{"compound": "Ni6GaTe2", "space_group": "Cmmm, No. 65", "method": "DFT (r2SCAN)", "bulk modulus K [GPa]": 112}
{"compound": "La3Ge2 (10-11) surface", "space_group": "R-3, No. 148", "method": "DFT (r2SCAN)", "surface energy [J m⁻²]": 0.79}
{"compound": "HgBeS2", "space_group": "I-42d, No. 122", "method": "DFT (r2SCAN)", "electron DOS mass [m₀]": 0.25, "hole density-of-states effective mass [m₀]": 1.01, "smallest vertical gap to the next band up among states near the conduction band edge [eV]": 0.78, "minimum directional electron effective mass [m₀]": 0.24, "effective electron mass mn* in the direction of largest mass [m₀]": 0.32, "energy of the lowest opposite-spin conduction state above the conduction band minimum [eV]": 0.00}
{"compound": "Nd3WO6(BO3)", "space_group": "P63, No. 173", "method": "hybrid DFT (HSE06)", "remark": "4f levels left out", "theoretical Eg^dir [eV]": 4.92}
{"compound": "TlNb3O8", "space_group": "Pmmn, No. 59", "method": "DFT (r2SCAN)", "density ρ [g/cc]": 5.28, "ΔE vs. competing phases [meV atom⁻¹]": 6, "cohesive energy per atom [eV/atom]": 6.34}
{"compound": "SrNdAlGeO6", "space_group": "P21/m, No. 11", "method": "DFT (r2SCAN)", "ΔHf [eV/atom]": -3.03}
{"compound": "Li3Zn4NbS8", "space_group": "P-4, No. 81", "method": "DFT (r2SCAN)", "bulk modulus K [GPa]": 49}
{"compound": "Rb2CaSiO4 (010) surface", "space_group": "Pca21, No. 29", "method": "DFT (r2SCAN)", "surface energy [J m⁻²]": 0.97}
{"compound": "NZP-type sodium zirconium arsenate", "method": "DFT (r2SCAN)", "average surface energy γ_avg of the Wulff particle [J m⁻²]": 0.79, "relative area of the most exposed facet family in the Wulff construction [%]": 74, "flatness of the Wulff polyhedron": 1.09, "crystal elongation from the Wulff construction": 1, "ECS sphericity": 0.87, "5 nm particle formation energy [eV/atom]": -2.158}
{"compound": "Ca6N2Te3", "space_group": "R-3c, No. 167", "method": "an optimally tuned hybrid (PBE-based)", "tuned amount of Fock exchange in the short range [%]": 17.7, "mean-square spread of the Wannier orbital chosen for optimal tuning [Å²]": 1.95}
{"compound": "Ba3Al12S20", "space_group": "P21, No. 4", "method": "DFT (r2SCAN)", "density ρ [g/cc]": 2.81, "ΔE vs. competing phases [meV atom⁻¹]": 33, "cohesive energy per atom [eV/atom]": 4.58}
{"compound": "Ba2LuZrHO5", "space_group": "Cm, No. 8", "method": "DFT (r2SCAN)", "density ρ [g/cc]": 6.70, "ΔE vs. competing phases [meV atom⁻¹]": 14, "cohesive energy per atom [eV/atom]": 6.19}
{"compound": "ordered AgInTe1.5Se0.5", "space_group": "C2, No. 5", "method": "hybrid DFT (HSE06)", "theoretical Eg^dir [eV]": 0.95}
{"compound": "PaPdGa5", "space_group": "P4/mmm", "method": "DFT (r2SCAN)", "net spin moment [Bohr magnetons per atom]": 0.00}
{"compound": "AcAl3", "space_group": "P63/mmc, No. 194", "method": "DFT (r2SCAN)", "volume [Å³/atom]": 24.4}
{"compound": "Mg5RhPd5Bi (001) surface", "space_group": "Pmmm, No. 47", "method": "DFT (r2SCAN)", "remark": "on (001), next to Pd", "dissociative adsorption barrier of gas-phase H2S (r2SCAN) [eV]": 0.07, "r2SCAN E_act for H2S_ads dissociation [eV]": 0.29, "r2SCAN transition-state energy for H2S dissociation [eV]": 0.07}
{"compound": "fluor-topaz (Al2SiO4F2)", "observed": "volume 9.60 Å³/atom (diffraction)", "method": "hybrid DFT (HSE06)", "volume [Å³/atom]": 9.6}
{"compound": "Cs2LuYSi2S8", "space_group": "P21, No. 4", "method": "an estimate of Ce³⁺'s light (PBEsol ΔSCF and a learned potential's force constants)", "estimated ΔE_Stokes(Ce³⁺) [eV]": 0.31, "estimated FWHM of each of the two Ce³⁺ emission bands at 300 K [meV]": 218}
{"compound": "Pb2ZrO6", "space_group": "Pbcn, No. 60", "method": "hybrid DFT (HSE06)", "theoretical band-gap energy [eV]": 2.14}
{"compound": "NaHf3N4", "space_group": "R-3m, No. 166", "method": "DFT-PBEsol", "volume [Å³/atom]": 12.2}
{"compound": "K5Nb12O32", "space_group": "P2/m", "method": "DFT (r2SCAN)", "net spin moment [Bohr magnetons per atom]": 0.00}
{"compound": "BiTcO5", "space_group": "P-1, No. 2", "method": "r²SCAN+rVV10", "elastic shear modulus [GPa]": 14, "Young modulus [GPa]": 36}
{"compound": "ordered TlMg6Cd2In0.5Al0.5Se9", "space_group": "Pm, No. 6", "method": "SCAN", "density ρ [g/cc]": 4.39}
{"compound": "LaAlF6", "space_group": "R-3m, No. 166", "method": "DFT (r2SCAN)", "net spin moment [Bohr magnetons per atom]": 0.00}